crystal, space group, method, result, experiment
+1.7%-strained Ga4As3Sb, -, "VASP (HSE06, coarse mesh)", log10 of the direct electron Auger coefficient Cn -30.17 cm⁶/s; log10 of the direct hole Auger coefficient Cp -27.35 cm⁶/s; height of the lowest X or L valley 0.440 eV, -
6R-PbI2, -, HSE06, computed least direct gap 2.95 eV, "PbI2 (hexagonal, P-3m1): band gap 2.57 eV"
Ba2BiNiO6, Fm-3m, r²SCAN+U, volume 14 Å³/atom, -
"Hg in Ga19In17N36 (700 nm thick, doping 1E17 cm-3)", -, "HSE06 with charge correction, band edges from PBE+U corrected to HSE06", level above the valence edge 0.7621 eV, -
tetragonal ZrHfCa2Sb2, P-4m2, r²SCAN+rVV10, formation energy -0.9 eV/atom, -
chalcopyrite CuBS2, -, HSE06, computed band gap 2.7 eV, "band gap 3.61 eV (powder, UV-Vis diffuse reflectance)"
"MgCdSe2 on In2PAs at −0.5% strain, cation first", -, PBEsol, size of the barrier's strain 0.947 %, -
hexagonal HfCuLa3S7(11-20) surface, P63, r²SCAN, surface energy 0.6 J/m2, -